ScAlCO [P63mc]
functional: HSE06
static ε_r: 17.7

BaMgSb2 [I4/mmm]
functional: r2SCAN+rVV10, from the optical spectrum
intraband plasma frequency: 3.26 eV

Pb₂CrO₅ [C2/m], carriers: holes
functional: HSE06 with spin-orbit coupling where it matters, at 300 K
m*_DOS,h (HSE06): 3.84 mₑ

YBiCr2O8 [F222]
functional: r2SCAN+U
shear elastic modulus: 43 GPa
E: 115 GPa

Ge2Te3 [C2/m]
functional: r2SCAN
heat of formation: -0.04 eV atom⁻¹

Ti2VC3 [Immm]
functional: r2SCAN
phonon-limited resistivity at 300 K along the most conductive direction (r2SCAN): 24.25 micro-ohm cm
ρ_max/ρ_min over crystal directions in r2SCAN: 1.37
phonon contribution to the resistivity at 77 K (Ziman formula, r2SCAN meta-GGA): 1.91 micro-ohm cm
r2SCAN phonon-limited TCR at 300 K: 0.467 % per K
Drude momentum relaxation time at T = 300 K calculated with r²SCAN: 8.0 fs
intraband plasma energy at the r2SCAN level: 4.71 eV

TaBO₄ [I4₁/amd]
functional: r2SCAN+rVV10
bulk modulus: 306 GPa

Sr₂Au₃As [Fmmm]
functional: r2SCAN+rVV10
bulk modulus: 64 GPa

Ni₈Ir₃ [C2/m]
functional: r2SCAN
bulk modulus: 228 GPa

MgCdZn₂S₄ [Pc]
functional: r2SCAN
heat of formation: -1.10 eV atom⁻¹

Na₄Ca₂MgSi₂N₆ [C2/m]
functional: r2SCAN
V/N: 12.7 A^3/atom

HoRu₂SiC [Cmcm]
functional: r2SCAN
shear elastic modulus: 83 GPa
E: 220 GPa

Ho₂Ir₂Si(110) surface [C2/c]
functional: r2SCAN
surface energy per unit area: 1.56 J/m2

ordered Cd₀.₂Zn₀.₈O [Cmc2₁]
functional: a learned potential, harmonic, on a structure that the potential relaxed and DFT didn't
lowest zone-center optical phonon frequency (MLIP, imaginary shown as negative): 85 1/cm
MLIP highest zone-center phonon frequency without the non-analytical correction: 578 1/cm
phonon ω_min over cell-doubling q (ML potential, < 0 if imaginary): 49 1/cm
most negative phonon frequency (MLIP, 0 if no imaginary modes): 0 1/cm
highest phonon wavenumber calculated with a machine-learning force field: 608 1/cm
⟨ω_ph⟩ (ML potential): 319 1/cm

Y₆As₅ [C2/m]
functional: G₀W₀@r2SCAN
excited-electron lifetime at 2 eV from one-shot GW: 5.5 fs
G0W0 electron inelastic mean free path at 2 eV: 1.8 nm
G0W0 electron inelastic mean free path at 5 eV: 0.6 nm
hot-hole lifetime at 2 eV (G0W0): 12.2 fs
G0W0 hole inelastic mean free path at 2 eV: 2.9 nm

Cu2CdSiSe4 [Pmn21]
functional: an optimally tuned hybrid (PBE-based, with a spin-orbit correction)
theoretical difference between the minimum direct gap and the fundamental gap with the optimally tuned hybrid functional: 0.00 eV

Sr₄V₄O₁₁ [C2]
functional: r2SCAN
maximum local magnetic moment: 1.40 μ_B
spontaneous magnetization: 0.00 T
energy advantage of parallel spin alignment over the best alternative arrangement: -26 meV per magnetic atom

CaGa₂Ge₂O₈ [P1̄]
functional: r2SCAN+rVV10
bulk modulus: 71 GPa

Mn [Im3̄m]
functional: OFR2
V/N: 10.9 A^3/atom
experiment: Mn (I-43m): volume 12.20 Å³/atom (diffraction)

hexagonal Mg₃BN₃
functional: r2SCANh
theoretical minimum direct band gap: 2.51 eV
ρ: 2.42 g/cm^3
energy above the lowest-energy combination of other phases: 19 meV per atom
experiment: density 2.39 g/cm³ (hexagonal, Mg3BN3(I), low-pressure phase)

double perovskite Ba₂TmNbO₆
functional: HSE06
remark: 4f levels left out
theoretical band-gap energy: 4.50 eV

Fe₂Co₃Ga [P3̄m1], gap: HSE06, wavelength: 365, period: 100, width: 30, height: 150
functional: Meep, on PBEsol
wire-grid PER at 365 nm: 27.7 dB
optical transmission through the wire-grid polarizer (WGP) at 365 nm: 70 %

SrZn2As2 [P-3m1]
functional: r2SCAN+rVV10
heat of formation: -0.81 eV atom⁻¹

NdZnGa₃ [I4mm]
functional: isotropic Eliashberg theory in PBEsol
superconducting T_c within the isotropic approximation to Eliashberg theory: 0.0 K

Th6Mn23-type Lu₆Fe₂₃ [Fm3̄m]
functional: r2SCAN
heat of formation: -0.07 eV atom⁻¹

PbSiO₄ [I4̄]
functional: DD-r2SCANH with spin-orbit coupling
theoretical band-gap energy: 5.06 eV

MnCoGa(110) surface [I4mm]
functional: r2SCAN
surface energy per unit area: 1.57 J/m2

InSn2Te3 [P-3m1]
functional: r2SCAN+rVV10, from the Fermi surface
average plasma frequency ω_p: 3.85 eV

Ca₄RuO₆ [R3̄c]
functional: r2SCAN
theoretical band-gap energy: 0.52 eV

chalcopyrite LiGaTe₂ [I4̄2d]
functional: Boltzmann equation in r2SCAN
relative coherence contribution to the lattice thermal conductivity at 300 K (BTE, r2SCAN): 1.30 %
anisotropy factor κ_lat(max)/κ_lat(min) at T = 300 K from the BTE with the r2SCAN meta-GGA: 1.41
300 K lattice thermal conductivity (LTC) in the lowest-κ direction from r2SCAN Boltzmann transport calculations: 5.75 W/(m·K)
average frequency-normalised phonon linewidth at 300 K (Boltzmann transport, r2SCAN): 1.07 %
lattice thermal conductivity (κ_xx + κ_yy + κ_zz)/3 at 300 K in r2SCAN: 6.54 W/(m·K)

DyCl3 [Cmcm]
functional: r2SCAN+rVV10
remark: 4f moments left out
net magnetization: 0.00 Bohr magnetons per atom

FeB₂ [Pnma]
functional: Meep, on r2SCAN with the gap of HSE06
wire-grid PER at 365 nm: 45.1 dB
optical transmission through the wire-grid polarizer (WGP) at 365 nm: 61 %